Computed values

Crystal & Symmetry & Theory & Remark & Maximum zone-center phonon frequency (no LO-TO splitting) [cm-1] & measured \\
\hline
CsCl-type RbBr & Pm-3m, No. 221 & PBE+D3(BJ) & without LO-TO splitting & 77 & RbBr (Fm-3m): highest zone-centre phonon 88 cm⁻¹ (film, far-infrared transmission) \\